{"compound": "Ga₂AlBSb₄", "space_group": "I4̄2m, #121", "method": "PBEsol+D3", "volume per atom [Å³/atom]": 25.7}
{"compound": "Ag₂CdGeS₄", "space_group": "I4̄, #82", "system": "+0.75% biaxial strain in the (001) plane", "method": "MACE-MPA-0 (machine-learned potential)", "volume per atom [Å³/atom]": 23.9}
{"compound": "BaNbP₂O₈", "space_group": "C2/m, #12", "method": "TM", "volume per atom [Å³/atom]": 14.2}
{"compound": "RbAu₂PTe₄", "space_group": "I222, #23", "method": "HSE06 hybrid DFT", "volume per atom [Å³/atom]": 36.7}
{"compound": "Y₂AlGaO₄S₂", "space_group": "I4mm, #107", "method": "BEEF-vdW", "volume per atom [Å³/atom]": 15.4}
{"compound": "TiPtNi₂", "space_group": "P4/mmm, #123", "method": "r2SCAN meta-GGA", "volume per atom [Å³/atom]": 12.7}
{"compound": "Zr₂RuSi₂", "space_group": "Immm, #71", "system": "-1% uniaxial strain along [001]", "method": "HSE06 hybrid DFT", "volume per atom [Å³/atom]": 16.4}
{"compound": "Sr2PtAl", "space_group": "Amm2", "method": "HSE06 hybrid DFT", "volume per atom [Å³/atom]": 30.3}
{"compound": "SrWF₆", "space_group": "P312, #149", "method": "PBEsol+U", "volume per atom [Å³/atom]": 17.1}
{"compound": "Ca₄N₂ClI", "space_group": "P6̄m2, #187", "method": "HSE06 hybrid DFT", "volume per atom [Å³/atom]": 20.9}
{"compound": "KHF2", "space_group": "R-3m", "method": "SevenNet-l3i5 (machine-learned potential)", "volume per atom [Å³/atom]": 17.7, "experimental value": "KHF2 (I4/mcm): volume 13.68 Å³/atom (diffraction)"}
{"compound": "Al₂PN", "space_group": "P4/mmm, #123", "method": "DFT (PBEsol)", "volume per atom [Å³/atom]": 12.4}
{"compound": "In₃B₂P₂Sb₃", "space_group": "R3m, #160", "method": "DFT (PBEsol)", "volume per atom [Å³/atom]": 24.0}
{"compound": "2H-copper aluminum oxide", "space_group": "P6₃/mmc, #194", "method": "WC", "volume per atom [Å³/atom]": 10.0, "experimental value": "volume 9.99 Å³/atom (diffraction)"}
{"compound": "Hf6AuSn", "space_group": "Pm-3", "method": "PET-OMat-S (machine-learned potential)", "volume per atom [Å³/atom]": 21.1}
{"compound": "rock-salt TaC", "space_group": "Fm-3m", "method": "r2SCAN meta-GGA", "volume per atom [Å³/atom]": 11.1, "experimental value": "volume 11.04 Å³/atom (diffraction)"}
{"compound": "BaSrPd₂Si₂Ge₄", "space_group": "Amm2, #38", "method": "SevenNet-0 (machine-learned potential)", "volume per atom [Å³/atom]": 20.9}
{"compound": "IrNiPb₄", "space_group": "P4/mmm, #123", "method": "AM05", "volume per atom [Å³/atom]": 23.3}
{"compound": "TiAu4", "space_group": "I4/m", "method": "HSE06 hybrid DFT", "volume per atom [Å³/atom]": 16.9}
{"compound": "Bi2Te3", "space_group": "R-3c", "method": "PET-OMAD-S (machine-learned potential)", "volume per atom [Å³/atom]": 37.3, "experimental value": "Bi2Te3 (R-3m): volume 33.95 Å³/atom (diffraction)"}
{"compound": "CaHfBi2", "space_group": "C2/m", "method": "PET-OMAD-S (machine-learned potential)", "volume per atom [Å³/atom]": 28.8}
{"compound": "PH₂F₃", "space_group": "Cmcm, #63", "system": "at 0.5 GPa", "method": "r²SCAN+D3(BJ)", "remark": "doubtful: it relaxed to a cell whose proportions differ from the given one's by over 8%", "volume per atom [Å³/atom]": 10.8}
{"compound": "Rb₂BeO₂", "space_group": "I4/mmm, #139", "method": "MACE-MPA-0 (machine-learned potential)", "volume per atom [Å³/atom]": 22.0}
{"compound": "Ti₃Mg₂", "space_group": "R3̄m, #166", "system": "-1.6% biaxial strain in the (0001) plane", "method": "r²SCAN+D3(BJ)", "volume per atom [Å³/atom]": 18.0}
{"compound": "Zn₂SnGe₂O₈", "space_group": "C2/m, #12", "method": "MACE-MPA-0+D3(BJ) (machine-learned potential)", "volume per atom [Å³/atom]": 11.3}
{"compound": "Cd3IrAu2", "space_group": "P4/mmm", "method": "DFT (PBEsol)", "volume per atom [Å³/atom]": 17.4}
{"compound": "VSn", "space_group": "I4/mmm", "method": "SevenNet-l3i5 (machine-learned potential)", "volume per atom [Å³/atom]": 19.3}
{"compound": "RaAu2Br6", "space_group": "Immm", "method": "HSE06 hybrid DFT", "remark": "doubtful: it relaxed to a cell whose proportions differ from the given one's by over 8%", "volume per atom [Å³/atom]": 33.8}
{"compound": "Ni₈N", "space_group": "Fm3̄m, #225", "method": "HSE06 hybrid DFT", "remark": "doubtful", "volume per atom [Å³/atom]": 10.7}
{"compound": "niobium diarsenide (NbAs₂)", "space_group": "C2/m, #12", "method": "r²SCANh+SOC", "volume per atom [Å³/atom]": 18.0, "experimental value": "volume 18.01 Å³/atom (295 K, diffraction)"}
{"compound": "Ba₂SeTe", "space_group": "R3̄m, #166", "method": "r2SCAN meta-GGA", "volume per atom [Å³/atom]": 40.2}
{"compound": "SrAgSn₃", "space_group": "I4mm, #107", "method": "DFT (PBEsol)", "volume per atom [Å³/atom]": 27.4}